First-principles data

Calculations on a neutral gallium monovacancy (V_{Ga}) (site 4 of 4) in Ga2AlP3 (Pm) (cell size N_atoms = 24) with mBEEF (remark: doubtful: the moment doesn't fit the electron count, so bands are partly filled on this k-mesh) yield a calculated width of the largest electronic gap close to EF of 1.280 eV and a calculated energy of the lowest unoccupied state relative to the highest occupied state of 0.000 eV.

Calculations on ordered PbS0.6Se0.4 (Fmmm) with DFT (r2SCAN) yield a calculated width of the largest electronic gap close to EF of 0.629 eV and a calculated energy of the lowest unoccupied state relative to the highest occupied state of 0.629 eV.

Calculations on Bi substituting for Sb in In3AlP3Sb (Pm) (1 in 4) with revPBE0 yield a calculated width of the largest electronic gap close to EF of 1.101 eV and a calculated energy of the lowest unoccupied state relative to the highest occupied state of 1.101 eV.

When undoped AgCd2GaS4 (Pmn21) is measured, the band gap is 2.28 eV (single crystal, 297 K, optical absorption edge). With hybrid DFT (HSE06), we obtain for Al substituting for Ga in AgCd2GaS4 (Pmn21) (1 in 4) a calculated width of the largest electronic gap close to EF of 2.314 eV and a calculated energy of the lowest unoccupied state relative to the highest occupied state of 2.314 eV.

With hybrid DFT (HSE06), we obtain for a neutral Mo vacancy in a sheet of HfMo2O8 (33-atom cell) (remark: doubtful) a calculated width of the largest electronic gap close to EF of 2.150 eV.

Calculations on Mg substituting for In in In2Ga5Sb7 (P1) (1 in 4) with hybrid DFT (HSE06) (remark: doubtful: the k-mesh, or the interpolation on it, may be too coarse) yield a calculated width of the largest electronic gap close to EF of 0.669 eV.

Calculations on phosphorus incorporated on the oxygen sublattice (P_{O}) (4-fold site) in orthorhombic calcium zirconate (Pnma) (sublattice concentration 1/24) with hybrid DFT (HSE06) yield a calculated width of the largest electronic gap close to EF of 1.914 eV, a calculated energy of the lowest unoccupied state relative to the highest occupied state of 1.856 eV, a M_tot per cell of 1 μB and a largest atomic spin magnetic moment of 0.339 μB.

Calculations on a neutral mercury monovacancy (V_{Hg}) in ordered Hg0.5Zn0.5Te (Pna21) (cell size N_atoms = 32) with r2SCAN+rVV10 yield a calculated width of the largest electronic gap close to EF of 0.763 eV and a calculated energy of the lowest unoccupied state relative to the highest occupied state of 0.000 eV.

Calculations on BiVO4 (Pnna) with hybrid DFT (HSE06) yield a calculated width of the largest electronic gap close to EF of 3.331 eV and a calculated energy of the lowest unoccupied state relative to the highest occupied state of 3.331 eV.

With DD-r2SCANH, we obtain for a neutral Te interstitial in CdZn4Te5 (Cm) (30-atom cell) a calculated width of the largest electronic gap close to EF of 1.855 eV and a calculated energy of the lowest unoccupied state relative to the highest occupied state of 1.855 eV.

Calculations on oxygen incorporated on the nitrogen sublattice (O_{N}) in Al3NP2 (Imm2) (sublattice concentration 1/9) with hybrid DFT (HSE06) yield a calculated width of the largest electronic gap close to EF of 1.075 eV and a calculated energy of the lowest unoccupied state relative to the highest occupied state of 0.000 eV.

Calculations on Ba2GeTe2F2 (P-4m2) with hybrid DFT (HSE06) yield a calculated width of the largest electronic gap close to EF of 1.085 eV and a calculated energy of the lowest unoccupied state relative to the highest occupied state of 1.085 eV.

With DFT-PBEsol, we obtain for a neutral thallium monovacancy (V_{Tl}) in TlGeI3 (Pnma) (cell size N_atoms = 40) a calculated width of the largest electronic gap close to EF of 1.713 eV and a calculated energy of the lowest unoccupied state relative to the highest occupied state of 0.000 eV.

With DFT (LDA), we obtain for mercury incorporated on the aluminum sublattice (Hg_{Al}) in magnesium aluminate spinel (sublattice concentration 1/16) a calculated width of the largest electronic gap close to EF of 3.279 eV and a calculated energy of the lowest unoccupied state relative to the highest occupied state of 0.000 eV.

With DFT-PBEsol, we obtain for phosphorus incorporated on the oxygen sublattice (P_{O}) (next to 1 W) in Bi6WO12 (R-3) (sublattice concentration 1/24) (remark: doubtful) a calculated width of the largest electronic gap close to EF of 1.001 eV.

Calculations on a neutral oxygen monovacancy (v_{O}) (site 3 of 5) in MgV4O10 (P-1) (cell size N_atoms = 30) with B3LYP yield a calculated width of the largest electronic gap close to EF of 2.369 eV, a calculated energy of the lowest unoccupied state relative to the highest occupied state of 2.369 eV, a M_tot per cell of 6 μB and a largest atomic spin magnetic moment of 1.540 μB.

With MS0, we obtain for GaAlBN3 (P21) a calculated width of the largest electronic gap close to EF of 4.564 eV and a calculated energy of the lowest unoccupied state relative to the highest occupied state of 4.564 eV.

Calculations on a neutral antimony-on-aluminum antisite defect (Sb_{Al}) (site 3 of 6) in Al6AsSb5 (Cm) (cell size N_atoms = 48) with hybrid DFT (HSE06) yield a calculated width of the largest electronic gap close to EF of 0.656 eV and a calculated energy of the lowest unoccupied state relative to the highest occupied state of 0.547 eV.

Calculations on a neutral nitrogen monovacancy (V_{N}) (site 1 of 4) in Al2B5N7 (Cm) (cell size N_atoms = 70) with hybrid DFT (HSE06) yield a calculated width of the largest electronic gap close to EF of 1.926 eV, a calculated energy of the lowest unoccupied state relative to the highest occupied state of 0.675 eV, a M_tot per cell of 1 μB and a largest atomic spin magnetic moment of 0.123 μB.

With hybrid DFT (HSE06), we obtain for a neutral Li vacancy in LiSrP (P4/nmm) (24-atom cell) a calculated width of the largest electronic gap close to EF of 1.579 eV and a calculated energy of the lowest unoccupied state relative to the highest occupied state of 0.000 eV.

When undoped Al2SiO5 (andalusite, Pnnm) is measured, the band gap is 9.2 eV (300 K, normal-incidence specular reflectance). With hybrid DFT (HSE06), we obtain for lead incorporated on the aluminum sublattice (Pb_{Al}) (5-fold site) in Al2SiO5 (Pnnm) (sublattice concentration 1/8) a calculated width of the largest electronic gap close to EF of 2.489 eV, a calculated energy of the lowest unoccupied state relative to the highest occupied state of 1.020 eV, a M_tot per cell of 1 μB and a largest atomic spin magnetic moment of 0.209 μB.

Calculations on Ge substituting for Sn in Ag2ZnSnS4 (I-4) (1 in 4) with hybrid DFT (HSE06) yield a calculated width of the largest electronic gap close to EF of 1.786 eV and a calculated energy of the lowest unoccupied state relative to the highest occupied state of 1.786 eV.

When undoped CaSnN2 (R-3m) is measured, the band gap is 2.3 eV (UV-vis diffuse reflectance). Calculations on a neutral Sn interstitial in CaSnN2 (I-42d) (32-atom cell) with DFT (r2SCAN) yield a calculated width of the largest electronic gap close to EF of 0.789 eV and a calculated energy of the lowest unoccupied state relative to the highest occupied state of 0.789 eV.

Experiment gives undoped SnCl2 (Pnma) a band gap of 3.9 eV. Calculations on Au substituting for Sn in cotunnite-type SnCl2 (Pnma) (1 in 8) with HSE06@PBE yield a calculated width of the largest electronic gap close to EF of 1.905 eV, a calculated energy of the lowest unoccupied state relative to the highest occupied state of 1.500 eV, a M_tot per cell of 1 μB and a largest atomic spin magnetic moment of 0.416 μB.